crystal; space group; system; method; remark; result; expt.
Co4Cu3; I4/mmm, no. 139; -; HSE06; doubtful: the run may have ended in a false, metastable or unconverged electronic or spin state; "density of electronic states g(E) within roughly 0.2 eV on either side of the Fermi level 0.403 states/eV per atom; spin polarization around the Fermi energy -54.84 %; maximum site-projected spin moment 1.987 Bohr magnetons"; -
BaCdNH; P63mc, no. 186; -; r²SCAN; doubtful: two programs disagree under PBEsol; mean distance between the cadmium site and the 5 closest atoms 2.488 angstrom; -
CaCrF6; R-3, no. 148; -; r²SCAN; -; net magnetic moment μ 0.25 Bohr magnetons per atom; -
Li2CdSTe; P3m1, no. 156; biaxially strained by +3% in the (0001) plane; PBEsol; -; electron effective mass m* 0.15 m₀; -
Ti6In2O; Fm-3m, no. 225; -; vdW-DF-cx; doubtful: it includes the strain energy of another functional's geometry; E_form -0.83 eV per atom; -
MoTa2Se3Te3; P3m1, no. 156; -; PET-OMat-S (machine-learned potential); doubtful: it includes the strain energy of another functional's geometry; E_form -0.47 eV per atom; -
TiSiSe; P4/nmm, no. 129; -; r²SCAN; "doubtful: it relaxed to a cell whose proportions differ from the given one's by over 8%; without LO-TO splitting"; highest-frequency Γ mode without LO–TO splitting 425 cm^-1; -
TiZr2C2; Immm; on the lattice of HfZr2C2; r²SCAN; -; "density of electronic states g(E) within roughly 0.2 eV on either side of the Fermi level 0.529 states/eV per atom; Voigt–Reuss–Hill shear modulus 91.48 GPa; VRH Young's modulus 221.3 GPa; Poisson's ratio from the Hill-averaged bulk and shear moduli 0.210; polycrystalline longitudinal sound velocity 6.747 km/s; transverse acoustic velocity vT in polycrystalline form 4.089 km/s"; -
Mg3CdZn3O7; R3m, no. 160; biaxially strained by -2.4% in the (0001) plane; PBEsol; -; electron effective mass m* 0.22 m₀; -
Rb2AgHoF6; P4/mmm; -; mBEEF; doubtful: it includes the strain energy of another functional's geometry; E − E(I4/m ordering) 59.57 meV/atom; -
Sc2PtCu2; I4/mmm, no. 139; [110] axis strained uniaxially by -1.6%; PET-OMat-S (machine-learned potential); -; V/N 16.2 Å³ per atom; -
HfTiNbSn; P4mm; -; HSE06; -; θD^el 308.8 K; -
W2Nb; Cmcm, no. 63; -; r²SCAN; -; calculated E_gap 0.00 eV; -
Mn3GaVSe8; R3m, no. 160; -; PBEsol; doubtful; "length of lattice vector a 7.136 angstrom; lattice parameter c 16.86 angstrom; theoretical density 6.147 g/cm3; mean nearest-neighbour distance 2.385 angstrom; smallest first-neighbour distance of manganese 2.376 angstrom; largest Mn–ligand distance in the first coordination shell 2.861 angstrom"; -
La4Bi3Te; P2/c, no. 13; biaxially strained by +1% in the (100) plane; mBEEF; -; density of electronic states g(E) within roughly 0.4 eV on either side of the Fermi level 0.396 states/eV per atom; -
Cs2SCl2Br4; I4/mmm; -; PET-OMat-S+D3(BJ) (machine-learned potential); -; lowest q = 0 optical phonon frequency ν_opt (minus sign if imaginary) 39.05 cm^-1; -
moganite (silicon dioxide); -; -; PBEsol; -; V/N 13.0 Å³ per atom; volume 12.67 Å³/atom (298 K, diffraction)
Ag12Al5Sn; P-62m, no. 189; -; r²SCAN; -; density of electronic states g(E) within roughly 0.4 eV on either side of the Fermi level 0.285 states/eV per atom; -
Cs2PdF3Br; Amm2, no. 38; -; DD-r2SCANH; -; calculated E_gap 5.61 eV; -
IrTeBr; Pmmn; -; PBEsol; -; density of electronic states g(E) within roughly 0.2 eV on either side of the Fermi level 0.175 states/eV per atom; -
TiAuAg; I4mm, no. 107; -; MACE-MPA-0 (machine-learned potential); without LO-TO splitting; highest-frequency Γ mode without LO–TO splitting 213 cm^-1; -
antifluorite lithium selenide; -; -; GW (G0W0@PBE); -; calculated minimum direct band gap 5.155 eV; -
Sr2SnMg2Se5; I4mm, no. 107; -; Hartree-Fock; -; calculated E_gap 5.62 eV; -
Ti2AlN MAX phase; -; -; MS2; -; density of electronic states g(E) within roughly 0.2 eV on either side of the Fermi level 0.436 states/eV per atom; -